Simulation summary

Al2BaTe4 (P4/nbm) by r2SCAN+rVV10 → formation energy -1.06 eV/atom
ULi2N2 (P-3m1), neutral vacant nitrogen site (VN), N-rich by r2SCAN+D4 → formation energy 4.35 eV
HfK2O3 (P6_3/mcm) by an optimally tuned hybrid (PBE-based, with a spin-orbit correction) → calculated excess of the least direct gap over the band gap, by the optimally tuned hybrid 0.00 eV
BiTa6O10(AsO4)5 (P2) by r2SCAN+rVV10 → volume 12.4 Å³/atom
SiC (P3m1) by HSE06 → calculated band gap 3.27 eV [measured: SiC (α, P63mc): band gap = 3.03 eV]
CaB5O7F3 (Cmc2_1) by r2SCAN → electronic permittivity by r2SCAN 2.36
Hf2Ni3Si4 (Cmce) by r2SCAN → density 8.98 g/cm³, energy above competing phases -4 meV/atom, cohesive energy 5.80 eV/atom, states at Fermi level 0.33 per eV per atom
LuGdRb2O4 (P2/m) by r2SCAN+rVV10 → volume 16.7 Å³/atom
WLiO2 (P-1), interstitial hydrogen (H_i) by r2SCAN, against HSE06's band edges → defect's donor level, below the conduction-band bottom 0.80 eV, defect's acceptor level, above the valence-band top 0.80 eV, defect's deepest level, from the nearer band edge 0.80 eV, formation energy of interstitial H⁺ at the valence-band top 2.38 eV
Cu4NiGe (P4/nmm) by r2SCAN (remark: the magnetic order is undecided) → magnetic moment 0.00 μB/atom
Magnéli phase Ti8O15 by r2SCAN (remark: the magnetic order is undecided) → magnetic moment 0.04 μB/atom
Zn5HfV5BO21 (P1) by r2SCANh → formation energy -2.38 eV/atom
SnRa2O4 (I4/mmm) by HSE06 → volume 17.3 Å³/atom
NbS3-I (P-1) by HSE06+D3 → calculated band gap 0.97 eV [measured: band gap = 1.0 eV (photoconduction edge)]
Ni3Li2O6 (C2/m) by HSE06 → calculated least direct gap 1.94 eV
Ta2TiN5 (Cmcm) by r2SCAN → formation energy -1.11 eV/atom